Compound  Symmetry  Case  Method  Remark  Average volume per atom [Å3/atom]  experiment
CaGeP2  I-42d  -  DFT-PBEsol  -  22.3  -
Sr2SnSiGe  Pm  -  DFT (LDA)  -  25.8  -
GaAl2BN4  Pm  -  DFT-r2SCAN  -  9.4  -
Ca2MgN2  Cc  -  DFT-r2SCAN  -  16.1  -
ordered Mg0.5Zn0.5O  Pmmn  -  optB88-vdW  -  9.8  -
cubic perovskite BaMoO3  -  -  DFT (LDA)  -  12.6  -
Hf4AgN2S  P-6m2  -  DFT-PBEsol  -  14.8  -
MgTiN2  R-3m  +3% isotropic strain within the (0001) plane  DFT-HSE06  -  10.2  -
Na2AlI3  Immm  -  AM05  -  34.7  -
LaPtSi  Fdd2  -  DFT-HSE06  -  22.1  -
Ta2CrMn2Fe  C2/m  -  PET-OMat-S (machine-learned potential)  -  13.2  -
TiW  Fd-3m  -  r2SCAN+SOC  -  16.0  -
CaMg3Zn  I4mm  -  DFT-r2SCAN  -  24.9  -
layered hexagonal MgMoN2  -  ε_[11-20] = -0.8%, uniaxial  DFT-r2SCAN  -  9.6  unstrained MgMoN2 (P63/mmc): volume 9.68 Å³/atom (298 K, diffraction)
InAl2As3  I-4m2  -  GFN1-xTB (tight binding)  doubtful: it relaxed to a cell whose proportions differ from the given one's by over 8%  23.0  -
MgHg2Zn2Te5  I-4m2  -  DFT-PBEsol  -  31.5  -
In3Al2P2As3  R3m  +0.5% isotropic strain within the (0001) plane  PET-OMat-S+D3(BJ) (machine-learned potential)  -  25.1  -
ordered MgSe0.5Te0.5  P4/mmm  -  r2SCAN+D3(BJ)  -  23.0  -
1T-HfS2  P-3m1  at 2 GPa  optB88-vdW  -  21.2  -
Cd2Ge2AsP2Sb  C2  -  B3LYP+SOC  -  26.5  -
In2B2P3Sb  R3m  -  TM  -  19.7  -
ordered Ge0.75Si0.25  Pmma  +1.5% isotropic strain within the (010) plane  Tersoff (force field)  -  22.4  -
TaNb2C2  Immm  -  r2SCAN+SOC  -  13.0  -
AgAl2Se3I  Cm  -  DFT-PBEsol  -  26.6  -